First-principles data

(110) GaZnMg4 surface in P4/mmm, #123, d_slab = 11.5 Å / r²SCAN / work function 3.88 eV
Co2CuAl3 in P4/mmm, (101) surface, 5.4 Å film / HSE06 (remark: doubtful: the cells may be in different spin or electronic states, so their differences needn't come from the stated change) / work function 4.07 eV
Ir8Mg, (110)-oriented film, parent-cubic {100} orientation, with a thickness of about 12 Å / PBEsol / work function 5.53 eV
(11-20) ZnRu4V3 surface in R-3m, #166, d_slab = 8.4 Å / r²SCAN / work function 4.84 eV
(100) W2Nb surface in Cmmm, #65, d_slab = 8.0 Å / PBEsol / work function 4.19 eV
(101) Ni3Pt5Fe2 surface in P4/mmm, #123, d_slab = 10.6 Å / HSE06 / work function 4.38 eV
Sc6Zn5Sn in Cmmm, (010) surface, 14.2 Å film / HSEsol / work function 3.86 eV
ZrPdAs2, (100)-oriented film, approximately 8 Å thick, indexed in the unit cell of the ordered structure / PBEsol / work function 4.59 eV
RuB in I41md, (110) surface, 9.0 Å film / rev-vdW-DF2 / work function 4.58 eV
(010) PtY2Si surface in Amm2, #38, d_slab = 9.9 Å / rev-vdW-DF2 / work function 3.76 eV
(001) GaZr2Y surface in Cmcm, #63, d_slab = 8.3 Å / PBEsol / work function 3.41 eV
(111) Mg2Ca6O surface in Fm-3m, #225, d_slab = 11.7 Å / HSE06 / work function 3.34 eV
(001) wolframite-type ferrous tungstate surface, d_slab = 4.9 Å / PBEsol / work function 5.21 eV
(001) Cu5Au6Ni surface in Immm, #71, d_slab = 17.9 Å / r²SCAN / work function 4.91 eV
(001) Cr2As surface in P4/nmm, #129, d_slab = 18.7 Å / TASK (remark: doubtful) / work function 3.52 eV
vanadium(IV) telluride in R3m, #160, two-dimensional (2D) nanosheet, 3L / vdW-DF2 / work function 5.20 eV [observed: VTe2 (P-3m1): work function = 4.7 eV (film, 1 layer, (001) face, 300 K, synchrotron photoemission)]
(001) ZnZr2Mg2 surface in I4/mmm, #139, d_slab = 10.3 Å / LDA / work function 3.09 eV
Mo4WS4Se6, As incorporated on the S sublattice (site 4 of 4) in a sheet, doped with 25% arsenic / HSE06 (remark: doubtful: the k-mesh, or the interpolation on it, may be too coarse) / work function 5.88 eV
(100) ZrSc2O surface in Cmmm, #65, d_slab = 9.5 Å / PBEsol / work function 3.51 eV
SnZrMg, (001)-oriented film, approximately 8 Å thick, indexed in the unit cell of the ordered structure / HSE06 / work function 4.30 eV
(11-20) GaYGe surface in P3m1, #156, d_slab = 10.3 Å / r2SCAN+D3(BJ)-ATM (remark: doubtful: the cell's symmetry or starting geometry may have kept it from a lower structure) / work function 4.11 eV
(001) SnTi4Te8 surface in F-43m, #216, d_slab = 5.6 Å / r²SCAN (remark: doubtful) / work function 5.02 eV
(10-10) Ga3NiSc3Ge2 surface in P-62m, #189, d_slab = 5.7 Å / LDA / work function 3.87 eV
(10-10) AlNiYb surface in P-62m, #189, d_slab = 22.8 Å / r2SCAN+rVV10 / work function 3.00 eV